Computed values

WC run on FeSb2 in Pnnm, (010) surface, 9.6 Å film (remark: doubtful) finished: electronic density of states near the Fermi level (within about 0.2 eV) = 0.804 states/eV per atom
GGA-PBEsol run on alpha-LiH2N in I-4, C dopant on a N site (C(N)), C doping level: 25% finished: net spin magnetization integrated over the cell = 1 Bohr magnetons
GGA-PBEsol run on IrRu3O8 in C2/m, neutral vacancy on the O sublattice (V(O)) (site 3 of 3), 24 atoms/cell finished: mean outward relaxation of the nearest neighbours around the defect = -0.084 angstrom, displacement d_max of the most displaced host atom = 0.157 angstrom
PET-OMat-S+D3(BJ) (machine-learned potential) run on BiSbSTe2 in R3m, sheet, 1 layer finished: cleavage energy Ecl = 0.40 J/m2
GGA-PBEsol run on Co in Fm-3m, (111) surface, 10.0 Å film (remark: doubtful) finished: work function = 4.35 eV; vs expt.: Co (fcc, Fm-3m): work function 5 eV
TPSS run on NaSbO2 in C2/c, (001) surface, 4.4 Å film finished: EA = 2.16 eV
GGA-PBE run on TaNbRu2 in P4/mmm, Zr substituting for Ta, 1 in 8 finished: cell length a = 3.076 angstrom, cell parameter along the c axis = 6.819 angstrom, average nearest-neighbor distance at the 8-coordinate dopant site = 2.741 angstrom, per-atom volume change ΔV/V0 = 0.376 %
r2SCAN meta-GGA run on In2TeS, two-dimensional structure (remark: doubtful) finished: EA = 4.07 eV
rev-vdW-DF2 run on α-GeSe in Pnma finished: average volume per atom = 23.6 Å³ per atom; vs expt.: volume 22.91 Å³/atom (diffraction)
r2SCAN meta-GGA run on Mo3Nb2(110) surface in C2/m, 12.7 Å thick layer finished: average distance from each atom to its closest neighbor = 2.678 angstrom, extent of the slab's atomic coordinates along the surface normal = 11.59 angstrom, shortest interatomic contact = 2.577 angstrom
vdW-DF-cx run on MoTe4Br in P-1, two-dimensional structure, 2L finished: calculated band gap = 0.87 eV
GGA-PBE run on nickel trialuminide in R-3m finished: cell length a = 2.862 angstrom, cell parameter along the c axis = 24.64 angstrom, calculated density = 3.982 g/cm^3, average distance from each atom to its closest neighbor = 2.554 angstrom, shortest interatomic contact = 2.469 angstrom; vs expt.: NiAl3 (ε, Pnma): density 3.95 g/cm³